Within PET-OMAD-S (machine-learned potential), titania(B) (remark: without LO-TO splitting) is found to have a highest zone-center phonon frequency of 825 cm⁻¹. Experiment gives TiO2 (C2/m) a highest zone-centre phonon of 857 cm⁻¹ (nanostructure, Raman spectroscopy).
Within HSE, C4Hf3NbTa4 [P1, No. 1] is found to have a formation energy of -0.73 eV per atom.
Si3Sn [P-6m2, No. 187] was studied in rMS-RPBEl, where its volume equals 23.7 Å³ per atom.
N2ScTi [R-3m, No. 166] was studied in LAK (remark: doubtful: it includes the strain energy of another functional's geometry), where its formation energy equals -1.97 eV per atom.
Within HSE, BaO8P2Ti [P-3m1, No. 164] (remark: without LO-TO splitting) is found to have a highest zone-center phonon frequency of 1225 cm⁻¹.
Within r²SCAN+D3(BJ)-ATM, ε1-Cu3Ge [Pmmn] is found to have a volume of 12.2 Å³ per atom.
Au2In6Pd3Pt [Immm, No. 71] was studied in GGA-PBEsol, where its volume equals 17.9 Å³ per atom.
Cd2Sn2P3Sb [C2] (+1.5% biaxial strain in the (010) plane) was studied in HSE, where its calculated band gap equals 0.68 eV.
Within PET-OMat-S (machine-learned potential), OVZr3 [Pm-3m, No. 221] is found to have a volume of 18.0 Å³ per atom.
Within LDA, AlGa2In3P6 [P-4m2, No. 115] is found to have a mean electron effective mass of 0.10 electron masses.
AgNaO2 [C2/m, No. 12] was studied in r²SCAN, where its calculated band gap equals 0.94 eV.
Nb2Mo3Al [R-3m] was studied in r²SCAN, where its calculated band gap equals 0.00 eV.
Within LDA, Mg2OTe3Zn2 [Cm, No. 8] is found to have a calculated band gap of 0.00 eV.
Within PET-OMat-S (machine-learned potential), Bi2In2Sn [C2/m, No. 12] is found to have a volume of 30.4 Å³ per atom.
Cl2CsLi [P4/nmm, No. 129] was studied in GGA-PBEsol, where its formation energy equals -1.95 eV per atom.
Pb2S2Se3Zn3 [R3m, No. 160] was studied in LDA, where its calculated smallest direct gap equals 0.955 eV.
F6HgNa3 [R3, No. 146] (at p = 4 GPa) was studied in r²SCAN, where its volume equals 13.2 Å³ per atom.
VRu2Zn [P4/mmm] (-0.5% uniaxial strain along [110]) was studied in HSE03, where its volume equals 13.2 Å³ per atom.
CdMg4O6Zn [P-3m1, No. 164] was studied in LDA, where its calculated smallest direct gap equals 2.407 eV.
Within LDA, GeSi7 [P3m1, No. 156] ((10-10) plane strained biaxially by -0.5%) is found to have an energy relative to the unstrained cell of 0.695 meV/atom and a mean in-plane stress, positive in tension of -1.088 GPa.
Within HSE, Cd3HgSeS2Te [Cm] is found to have a mean distance from Se to its 4 nearest neighbours of 2.671 Å and a mean distance from S to its 4 nearest neighbours of 2.586 Å.
CsSSbTe [R3m, No. 160] was studied in GGA-PBEsol (remark: without LO-TO splitting), where its highest zone-center phonon frequency equals 209 cm⁻¹.
LaNi4Pd [Cmmm, No. 65] was studied in PBEsol+DMFT, where its largest lasting moment of a d shell in the paramagnet equals 0.259 μB, its largest instantaneous moment of a d shell equals 1.035 μB and its mass enhancement of the quasiparticles equals 2.004.
Within GGA-PBEsol, Ba2OSnSr [P4/mmm, No. 123] is found to have a shear modulus (Hill average) of 29.83 GPa, a Young's modulus (Hill average) of 72.86 GPa, a highest zone-centre vibration of the computed cell of 204.1 cm⁻¹, a Poisson's ratio (Hill average) of 0.221, a longitudinal speed of sound in a polycrystal of 3.879 km/s and a transverse speed of sound in a polycrystal of 2.321 km/s.